Experiment gives BaZrO3 (Pm-3m) a highest zone-centre phonon of 516 cm⁻¹ (cubic perovskite, single crystal, infrared reflectivity with Kramers-Kronig analysis). Within GGA-PBEsol, cubic BaZrO3 (space group Pm-3m) (remark: without LO-TO splitting) is found to have a highest Γ-point phonon frequency of 502 cm-1.
Within r²SCAN, Nb2IrPt5 (space group I4/mmm) (-1% uniaxial strain along [100]) (remark: without LO-TO splitting) is found to have a highest Γ-point phonon frequency of 175 cm-1.
Within r²SCAN, rhombohedral ZnCd4S2Se3 (space group #160) (+2% (0001) biaxial strain) (remark: without LO-TO splitting) is found to have a highest Γ-point phonon frequency of 290 cm-1.
trigonal Li2ThBr6 (space group #162) was studied in rVV10 (remark: without LO-TO splitting), where its highest Γ-point phonon frequency equals 237 cm-1.
In the lab, unstrained PdSe2 (orthorhombic puckered pentagonal layered, Pbca) shows a highest zone-centre phonon of 271.5 cm⁻¹ (300 K, Raman). Within r²SCAN+rVV10, PdSe2 (space group P21/c) (+2% biaxial strain in the (001) plane, other dimensions held) (remark: without LO-TO splitting) is found to have a highest Γ-point phonon frequency of 260 cm-1.
half-Heusler LuNiSb (space group F-43m) (at 4 GPa) was studied in GGA-PBEsol (remark: without LO-TO splitting), where its highest Γ-point phonon frequency equals 210 cm-1.
cubic K2PdH6 (space group #225) was studied in r²SCAN (remark: without LO-TO splitting), where its highest Γ-point phonon frequency equals 1975 cm-1.
Pd7Li (space group Fm-3m) was studied in r²SCAN (remark: without LO-TO splitting), where its highest Γ-point phonon frequency equals 322 cm-1.
When InSe (P-6m2) is measured, the highest zone-centre phonon is 226 cm⁻¹ (Raman scattering). ε-indium monoselenide (space group #187) was studied in rev-vdW-DF2 (remark: without LO-TO splitting), where its highest Γ-point phonon frequency equals 218 cm-1.
Within PET-MAD-S 1.6 (machine-learned potential), hexagonal Zr6NiGa2 (space group #189) (P = 6 GPa) (remark: without LO-TO splitting) is found to have a highest Γ-point phonon frequency of 229 cm-1.
Within GGA-PBEsol, cubic Sr3AlO (space group #221) (lattice fixed to that of Sr3InO) (remark: without LO-TO splitting) is found to have a highest Γ-point phonon frequency of 221 cm-1.
Within r²SCAN, half-Heusler TaIrGe (-1% (110) biaxial strain) (remark: without LO-TO splitting) is found to have a highest Γ-point phonon frequency of 216 cm-1.